Computed values

formula & symmetry & method & result & expt. \\
\hline
SbCl$_3$F$_6$ & P2/c & r²SCAN+D4 & volume 17.5 Å³ per atom & SbCl3F6 (Cmce): volume 18.11 Å³/atom (130 K, diffraction) \\
dicarbon monofluoride & P$\bar{3}$m1 & r²SCAN+rVV10 & net magnetic moment 0.00 μB per atom & - \\